crystal	symmetry	theory	bulk modulus B [GPa]	measured
NaLi$_5$Cl$_3$Br$_3$	P1	PET-OMAD-S (machine-learned potential)	21	-
Ni5GeGa	P4/mmm	PBEsol	179	-
TaIrSi	F-43m	LDA	237	-
CaAg2Ge	R-3m	HSE06	43	-
Ta10VMo	C2/m	PBEsol	212	-
V$_3$Co$_6$Zn$_2$Ga	Immm	PBEsol	223	-
MgInCu$_3$Ag	R3m	PBEsol	107	-
Ba$_2$LiAuAs$_2$	P-6m2	HSE06	46	-
Ag$_3$SF	R3	PBEsol+D3	69	-
CuPN2	I-42d	PET-OMAD-S (machine-learned potential)	218	-
cubic double perovskite strontium aluminum niobate	-	PBEsol	180	-
MgTiIrIn	F-43m	LDA	158	-
YCu	Pm-3m	PBEsol	78	bulk modulus 70.1 GPa (single crystal, from measured single-crystal elastic constants)
CaLu2AlO	P4/mmm	PBEsol	82	-
Hf$_2$PbSiO$_8$	Cmm2	BEEF-vdW	188	-
ordered BaRhSi$_{1.5}$Ge$_{1.5}$	C2	MACE-MPA-0 (machine-learned potential)	84	-
Cr$_2$FeCo$_3$Ga$_2$C$_2$	Fmmm	SevenNet-0 (machine-learned potential)	192	-
Mg$_3$Cu$_6$AlGa$_2$	C2/m	r2SCAN	100	-
scandium monoselenide (ScSe)	P-6m2	PBEsol	90	-
ordered ZrSe$_{0.5}$S$_{0.5}$	Imma	PET-OMAD-S (machine-learned potential)	100	-
ordered Mg$_{0.8}$Zn$_{0.2}$O	C2/m	PBEsol	166	-
LaCd$_2$SnGe	I4mm	PET-OMat-S (machine-learned potential)	57	-
CaIn3Pd4	Im-3m	PBEsol	116	-
Ga4NAs2Sb	I-4	PET-MAD-S 1.6 (machine-learned potential)	75	-